Simulation summary

1. Hf2S8SnTi, 2D sheet, +0.5% uniaxial strain in its plane, at right angles to a shortest lattice vector: HSEsol computed smallest direct gap 1.734 eV
2. tetragonal AlO6Pb2Ta in No. 123, +4.5% shear strain between [001] and [110]: PBE0@PBE computed smallest direct gap 3.497 eV
3. orthorhombic MgO2Zn in No. 31, -0.8% biaxial strain in the (001) plane: AM05 computed smallest direct gap 1.954 eV [measured: MgO2Zn (alloy, P63mc): band gap = 4.5 eV (film)]
4. BNO2, 2D sheet, +0.5% uniaxial strain in its plane, at right angles to a shortest lattice vector: GGA-PBEsol computed smallest direct gap 0.272 eV
5. monoclinic AlCdClS2 in No. 10: HSE computed smallest direct gap 2.784 eV
6. cubic perovskite O3PbSn: mBJ computed smallest direct gap 3.256 eV [measured: O3PbSn (Fd-3m): band gap = 2.8 eV (powder, UV-vis diffuse reflectance)]
7. HfGeSi2O8 in Imm2, at 20 GPa: HSE06@PBE computed smallest direct gap 5.220 eV
8. rhombohedral BBe2F2O3Rb in No. 155: HSE06@PBE computed smallest direct gap 7.930 eV [measured: optical gap = 8.18 eV (UV absorption edge)]
9. trigonal Al2B2N3P in No. 156: WC computed smallest direct gap 1.285 eV
10. monoclinic MoS3SeW in No. 8, -0.75% biaxial strain in the (100) plane: GFN1-xTB (tight binding) (remark: doubtful: it relaxed to a cell whose proportions differ from the given one's by over 8%) computed smallest direct gap 1.676 eV
11. wurtzite CdSe: LDA computed smallest direct gap 0.615 eV [measured: band gap = 1.74 eV (300 K)]
12. Sn2SSe, sheet, on the lattice of Ge2SSe: PBE0@PBE computed smallest direct gap 2.424 eV